Simulation summary

* rock-salt CaS [Fm-3m]: hybrid DFT (HSE06) heat of formation -2.33 eV per atom [lab value: formation enthalpy = -480 kJ/mol (298 K)]
* tetragonal Ge2 La1 Ta2 [#139]: r²SCAN+rVV10 K0 130 GPa
* tetragonal Ge1 O8 Zr3 [#121]: DFT (r2SCAN) (remark: without LO-TO splitting) ω_max(Γ) 763 cm^-1
* orthorhombic Cd1 Cu2 Ge1 S3 Se1 [#31]: hybrid DFT (HSE06) mean atomic volume 20.9 Å³ per atom
* cubic F6 K2 Mg1 Zn1 [#225]: DFT (r2SCAN) electronic contribution to the dielectric constant from r2SCAN 2.13
* monoclinic Co5 Ga4 Mn1 [#12]: DFT (r2SCAN) heat of formation -0.20 eV per atom
* orthorhombic Al20 O48 V1 Y11 [#22]: DFT (r2SCAN) mean atomic volume 10.7 Å³ per atom
* Hf2AgN [P63/mmc]: DFT (r2SCAN) crystal density 12.38 g cm⁻³, ΔE vs. competing phases 106 meV/atom, cohesive energy 6.02 eV per atom, electronic density of states at the Fermi level N(EF) 0.27 per eV per atom
* geversite (platinum diantimonide): HSE06 with spin-orbit coupling offset of the lowest direct bandgap above the fundamental bandgap (HSE06 hybrid functional with spin–orbit interaction) 0.24 eV, HSE06 energy gap without minus with spin-orbit interaction -0.05 eV
* tetragonal Al4 Mg1 Sc5 [#123]: DFT (r2SCAN) elongation of the equilibrium crystal habit 1, Wulff shape flatness 1.18, area fraction of the dominant facet family in the Wulff shape 43 %, average surface energy γ_avg of the Wulff particle 1.344 J/m^2, formation energy of a 5 nm nanoparticle -0.181 eV per atom, equilibrium morphology sphericity 0.94
* tetragonal In3 Ru1 [#136]: HSE06+D3 mean atomic volume 21.4 Å³ per atom
* orthorhombic Na2 Pd1 Se2 [#36], neutral Se vacancy (V(Se)), under selenium-rich conditions: DFT (r2SCAN) defect formation enthalpy ΔHf 2.52 eV
* monoclinic Hf1 O4 V1 [#12]: HSE06 (on a learned potential's structures, which DFT didn't relax again where its forces were small, with any size correction from that potential's own relaxations, and in HSE06's lattice) (remark: here with no correction for the supercell's size) lowest barrier to long-range interstitial Cu migration with the HSE06 hybrid functional 0.375 eV
* orthorhombic Al1 Hf3 O1 [#63]: DFT (r2SCAN) elongation of the equilibrium crystal habit 1.07, Wulff shape flatness 1.13, area fraction of the dominant facet family in the Wulff shape 29 %, average surface energy γ_avg of the Wulff particle 1.839 J/m^2, formation energy of a 5 nm nanoparticle -1.069 eV per atom, equilibrium morphology sphericity 0.94
* tetragonal Cd1 Ge1 In2 N4 [#121]: r²SCAN+rVV10 K0 154 GPa
* rhombohedral K1 Sb1 Te2(10-11) slab [#166]: r²SCAN+rVV10 surface energy γ 0.31 J/m^2
* KLiO [I4/mmm]: hybrid DFT (HSE06) calculated direct gap Eg^dir 2.86 eV
* Lu2Mo3O12 [Pbcn]: PBE0 calculated bandgap 6.38 eV
* Ca2ScTaO6 [P21/c], (11-1) surface: DFT (PBEsol) surface energy γ 1.30 J/m^2
* MgBeO2 [Pna21]: DFT (r2SCAN) crystal density 3.00 g cm⁻³, ΔE vs. competing phases 103 meV/atom, cohesive energy 5.67 eV per atom
* LiNbO3-type ZnSnO3 [R3c]: DD-r²SCANH with spin-orbit coupling calculated bandgap 4.16 eV [lab value: band gap = 3.4 eV]
* orthorhombic In1 Mo1 O4(010) slab [#65]: DFT (r2SCAN) surface energy γ 0.59 J/m^2
* ScZr5N4 [C2/m], dilute In solute: DFT (r2SCAN) In solution enthalpy 1.89 eV, enthalpy of solution of In at saturation 2.81 eV, ΔV_rel(In) -0.6 Å3
* perovskite lanthanum yttriate: hybrid DFT (HSE06) static dielectric constant κ 39.9 [lab value: LaYO3 (Pnma): static permittivity = 29 (film, La2O3 and Y2O3 combined 1:1)]